Simulation summary

crystal  symmetry  case  experimental value  functional  result
Pd1 Se1 Te1  #164  -  -  HSE06+D3(BJ)  calculated VBM–CBM gap 0.00 eV
Be1 Se2 Te1 Zn2  #156  +2.25% equibiaxial strain in (10-10)  -  PET-OMAD-S+D3(BJ) (machine-learned potential)  volume 22.1 Å³ per atom
Co1 S2 Zn1  #115  -  -  vdW-DF2  largest single-site spin moment (m_max) 2.019 Bohr magnetons
wurtzite GaAs  -  shear strain of +1.8% between the [0001] and [1-100] directions  unstrained GaAs (cubic -43m, F-43m): refractive index 3.6  DFT (PBEsol)  onset energy of strong light absorption (abs. coeff. 10/μm) 1.941 eV; R at 589 nm 40.20 %; real part of the complex refractive index at 589 nm 4.354; extinction coefficient k at 589 nm 0.677; real part of the complex refractive index at 193 nm 1.017; extinction coefficient k at 193 nm 2.550
C10Br8  P21/c  -  C10Br8 (Pbcn): volume 20.44 Å³/atom (100 K, diffraction)  r²SCAN+D3(BJ)  volume 21.4 Å³ per atom
HfWO5  Pm  +1% biaxial strain in the (001) plane  -  DFT (PBEsol)  harmonic average of the effective mass of holes over crystal directions 2.350 m0; E_strain 3.031 meV/atom; mean in-plane normal stress in the tension-positive convention 4.099 GPa
Al2 Co3 Mn1  #164  [0001] axis strained uniaxially by +3%  -  AM05  DOS within ~0.4 eV of EF 0.676 states/eV per atom; spin polarization near EF 51.08 %; largest single-site spin moment (m_max) 2.592 Bohr magnetons
Ba2SnTe3  P-3m1  -  -  DFT (PBEsol)  me* 0.24 m0
Ge2 Pb1 Si5  #25  under 2 GPa pressure  -  DFT (PBEsol)  volume 22.1 Å³ per atom
Au3Ni4In2  C2/m  +2% biaxial strain in the (001) plane, other dimensions held  -  HSE03+SOC  DOS within ~0.2 eV of EF 0.379 states/eV per atom
cubic Laves phase TaCr2  -  -  -  PET-OMat-S (machine-learned potential)  polycrystalline longitudinal elastic wave velocity vl 5.452 km/s; isotropic aggregate VS 2.564 km/s; Debye temperature ΘD from the average sound velocity 357.7 K
Fe1 Mn3 Si4 Y2  #115  -  -  DFT (PBEsol)  net magnetization 0.60 μ_B/atom